crystal & symmetry & system & expt. & method & remark & result \\
\hline
B2 MnRh & - & spins parallel & - & PBEsol+SOC & - & net spin moment 2.03 μ_B/atom \\
hexagonal Hf$_6$PtAl$_2$ & P$\bar{6}$2m & - & - & rSCAN & - & volume 20.0 Å³ per atom \\
tetragonal Sn$_3$Pb$_5$O$_8$ & I4mm & - & - & LDA & - & harmonic mean of the directional hole effective masses 2.844 m_e \\
PbTa5Ge6 & Cmmm & - & - & PET-OMat-S (machine-learned potential) & - & minimum optical phonon frequency ω$_{min}$ at the Γ point (imaginary modes negative) 27.72 cm^-1 \\
cubic Mo$_3$Pd & Pm$\bar{3}$n & - & - & HSE06 & - & mean density of states in a window of roughly ±0.2 eV centred on E$_F$ 0.669 states/eV per atom \\
Ta3ZnN & Cmcm & - & - & HSE06 & - & mean density of states in a window of roughly ±0.2 eV centred on E$_F$ 0.279 states/eV per atom \\
orthorhombic Sc$_4$Sn$_3$Ge & Pmm2 & - & - & MACE-MPA-0 (machine-learned potential) & without LO-TO splitting & highest optical phonon frequency at Γ 228 cm^-1 \\
K2BaIrO4 & I-4m2 & - & - & optB88-vdW & - & maximum atom-resolved spin moment 1.515 μ_B \\
Ni3In & Pm-3m & no spin & - & TM & - & mean density of states in a window of roughly ±0.4 eV centred on E$_F$ 1.251 states/eV per atom \\
RuMo3 & P21/m & - & - & r2SCAN & - & formation energy 0.25 eV atom⁻¹ \\
tetragonal HfRu$_2$Cu & P4/mmm & at 8 GPa & - & rMGGAC & doubtful: the run may have ended in a false, metastable or unconverged electronic or spin state & mean density of states in a window of roughly ±0.2 eV centred on E$_F$ 0.977 states/eV per atom; average Fermi velocity 3.810 10⁵ m/s \\
orthorhombic ScCoZn & Imma & +1% biaxial strain in the (100) plane & - & r2SCAN & - & volume 14.8 Å³ per atom \\
zircon-type GdVO$_4$ & - & -1.6% uniaxial strain along [001] & - & r2SCAN & - & maximum atom-resolved spin moment 6.751 μ_B; total energy per atom referenced to zero strain 3.146 meV/atom; uniaxial stress σ (positive in tension) -4.429 GPa \\
trigonal VPt$_2$S$_6$ & P$\bar{3}$m1 & at 2 GPa & - & rev-vdW-DF2 & - & mean density of states in a window of roughly ±0.2 eV centred on E$_F$ 0.296 states/eV per atom; DOS spin polarization near E$_F$ 69.49 %; maximum atom-resolved spin moment 1.238 μ_B; MCA energy (positive for easy-axis anisotropy) 0.016 meV/atom; E$_{MCA}$/V (easy axis positive) 0.148 MJ/m³; orbital magnetic moment of the most magnetic element -0.027 μ_B \\
triclinic C$_{14}$H$_4$S$_{12}$ & P$\bar{1}$ & -1.2% biaxial strain in the (010) plane & unstrained C14H4S12 (P-1): volume = 15.67 Å³/atom (292 K, diffraction) & r2SCAN+D3(BJ)-ATM & - & volume 15.1 Å³ per atom \\
cubic TiMo$_4$Cu & F$\bar{4}$3m & - & - & MACE-MPA-0 (machine-learned potential) & - & polycrystalline longitudinal elastic wave velocity v$_l$ 5.228 km/s; v$_t$ (polycrystal) 2.639 km/s; Debye temperature from elastic constants 349.4 K \\
rhombohedral TlFeF$_6$ & R$\bar{3}$ & - & - & MS0 & - & formation energy -2.01 eV atom⁻¹ \\
tetragonal Sr$_2$SiO$_4$ & I4/mmm & - & - & PBEsol & without LO-TO splitting & highest optical phonon frequency at Γ 611 cm^-1 \\
rhombohedral Mn$_3$MoO$_6$ & R$\bar{3}$ & - & - & TASK & - & onset energy of strong light absorption (abs. coeff. 10/μm) 0.835 eV; 589 nm reflectivity 17.09 %; optical constant n at 589 nm 1.685; 589 nm extinction coefficient 0.959; optical constant n at 193 nm 1.762; 193 nm extinction coefficient 0.727 \\
trigonal Ca$_2$Al$_2$S$_5$ & P$\bar{3}$m1 & - & - & LDA & - & formation energy -1.63 eV atom⁻¹ \\
rhombohedral Hf$_2$NbMn$_3$ & R$\bar{3}$m & - & - & optPBE-vdW & - & net spin moment 0.41 μ_B/atom \\
BaMgIn3 & I-4m2 & at 3 GPa & - & PBEsol & - & volume 26.6 Å³ per atom \\
tetragonal BaYMn$_4$P$_4$ & P4/mmm & at 3 GPa & - & HSE12s & doubtful & G$_{Hill}$ 31.29 GPa; Hill-averaged Young's modulus 81.17 GPa; elastic constant C$_{11}$ 153.9 GPa; elastic constant C$_{12}$ 46.89 GPa; elastic constant C$_{13}$ 34.16 GPa; elastic constant C$_{33}$ 87.90 GPa \\
tetragonal Pt$_4$Ni$_3$PdAu$_4$Al$_4$ & I4mm & on the lattice of Pt4Ni3PdAu4Ga4 & - & r2SCAN & - & mean density of states in a window of roughly ±0.4 eV centred on E$_F$ 0.342 states/eV per atom \\
LiOsBr6 & R-3m, No. 166 & pressurized to 1 GPa & - & r2SCAN & - & volume 33.2 Å³ per atom \\
NbPtS3Se & P3m1 & - & - & rVV10 & - & mean density of states in a window of roughly ±0.2 eV centred on E$_F$ 0.428 states/eV per atom; G$_{Hill}$ 29.18 GPa; Hill-averaged Young's modulus 72.81 GPa; elastic constant C$_{11}$ 151.1 GPa; elastic constant C$_{12}$ 42.29 GPa; elastic constant C$_{13}$ 22.46 GPa \\
tetragonal Np$_2$Pt$_2$Tl & P4/mbm & - & - & r2SCAN & not the ground state; doubtful: it includes the strain energy of another functional's geometry & formation energy -0.69 eV atom⁻¹ \\
monoclinic GeH$_3$BCl$_5$PSn & P2$_1$/m & at 1 GPa & - & rVV10 & - & CBM effective mass 0.99 m_e \\
Hg2Be3Se3Te2 & Cm & -2% uniaxial strain along [010] & - & r2SCAN & - & harmonic mean of the directional hole effective masses 0.372 m_e; total energy per atom referenced to zero strain 2.287 meV/atom; uniaxial stress σ (positive in tension) -1.544 GPa \\
Y2Ni2Ga3 & C2/m & - & - & PBEsol & - & volume 17.1 Å³ per atom \\
TaW4CrN6 & P-6m2 & - & - & MGGAC & - & mean density of states in a window of roughly ±0.4 eV centred on E$_F$ 0.452 states/eV per atom; DOS spin polarization near E$_F$ 0.26 %; maximum atom-resolved spin moment 3.370 μ_B \\
triclinic C$_4$H$_4$GaI$_3$N$_2$ & P$\bar{1}$ & - & - & optB86b-vdW & - & calculated lowest direct bandgap 2.179 eV \\